## ZnTaPt2 [Pmm2]
PBEsol results
electron-phonon resistivity at 300 K: 28.8 μΩ cm

## HfNb5 [Cmmm]
PBEsol results
electronic density of states near the Fermi level (within about 0.2 eV): 1.536 states/eV per atom
G_VRH: 32.16 GPa
VRH Young's modulus: 90.59 GPa
Poisson's ratio (Voigt–Reuss–Hill average): 0.408
longitudinal wave velocity of the polycrystalline aggregate: 4.590 km s⁻¹
v_t (polycrystal): 1.807 km s⁻¹

## GaAl4BP6 [Cm]
LDA results
theoretical band-gap energy: 1.01 eV

## CsLiI2 [P4/nmm], +1.5% strain applied along the [001] axis
r2SCAN results
wavenumber of the lowest-lying optical phonon at the Brillouin zone centre (negative if imaginary): 21.86 cm-1
average electronic part of the relative permittivity: 3.003
n_avg (long-wavelength limit, mean over directions): 1.733
birefringence Δn (n_e − n_o): -0.039

## NaSrTeI [R3m]
PET-OMAD-S (machine-learned potential) results
wavenumber of the lowest-lying optical phonon at the Brillouin zone centre (negative if imaginary): 55.73 cm-1
mean phonon thermal conductivity κ_ph at a temperature of 300 K: 0.702 W/m·K
κ_L (⊥ c, 300 K): 0.828 W/m·K
lattice thermal conductivity parallel to c (300 K): 0.449 W/m·K
mean phonon thermal conductivity κ_ph at room temperature, excluding phonon-isotope scattering: 0.702 W/m·K

## Zr2PdSb3 [P-4m2], (001) biaxial strain, ε = -1.5%
r2SCAN results
remark: without LO-TO splitting
highest-frequency Γ mode without LO–TO splitting: 198 cm-1

## Na3InP2 [Ibam], -1% biaxial strain in the (001) plane
WC results
strain energy: 0.539 meV per atom
mean in-plane normal stress in the tension-positive convention: -0.348 GPa

## WMoRh2 [P4/mmm]
PBEsol results
remark: without LO-TO splitting
highest-frequency Γ mode without LO–TO splitting: 223 cm-1

## delafossite CuAlO2 [R-3m], uniaxial [0001] strain of +2%, laterally clamped
r2SCAN results
theoretical band-gap energy: 2.02 eV

## GaB2P3 [Imm2]
PBEsol results
bulk modulus B: 133 GPa

## SnSiS4 [I-4]
HLE17 results
theoretical band-gap energy: 2.57 eV

## CsRbAlGaS4 [C2]
r2SCAN results
average electronic part of the relative permittivity: 3.375
n_avg (long-wavelength limit, mean over directions): 1.837

## Ca3Cu2 [Immm]
HSE06 results
remark: without LO-TO splitting
highest-frequency Γ mode without LO–TO splitting: 172 cm-1

## W4PdSi5 [P4/mmm]
r2SCAN+SOC results
volume: 14.0 A^3/atom

## Mn2PdGe [P4/mmm]
HSE06 results
volume: 15.7 A^3/atom

## BaSnWO6 [P312]
r2SCAN+D3(BJ)-ATM results
m_e*: 0.73 m₀

## Cd3In2GaP3Se3 [Cm]
GLLB-SC results
theoretical direct band gap: 1.337 eV

## In4GaAs3Sb2 [R3m], at 3 GPa
N12 results
volume: 28.1 A^3/atom

## Sr2PtCu [R3m], cell parameters taken from Sr2NiCu
HSE06 results
wavenumber of the lowest-lying optical phonon at the Brillouin zone centre (negative if imaginary): 78.58 cm-1

## PdSnBi2 [Cmmm]
LDA results
volume: 26.3 A^3/atom

## open-framework Si (Si24) [Cmcm], -0.5% biaxial strain in the (010) plane
HSE06 results
theoretical direct band gap: 1.093 eV
strain energy: 0.631 meV per atom
mean in-plane normal stress in the tension-positive convention: -0.938 GPa
experiment: unstrained Si (Cmcm): smallest direct gap 1.39 eV (powder, optical absorption edge)

## L12 MnNi3
TM results
net magnetization: 1.29 μB per atom
experiment: saturation moment per atom 1.1 μB (Cu3Au type, 0 K, ordered state)

## CdZn4Te5 [R3m]
vdW-DF-cx results
enthalpy of formation: -0.36 eV per atom

## RhCu2Al4 [Cmmm]
PET-OMAD-S (machine-learned potential) results
remark: without LO-TO splitting
highest-frequency Γ mode without LO–TO splitting: 369 cm-1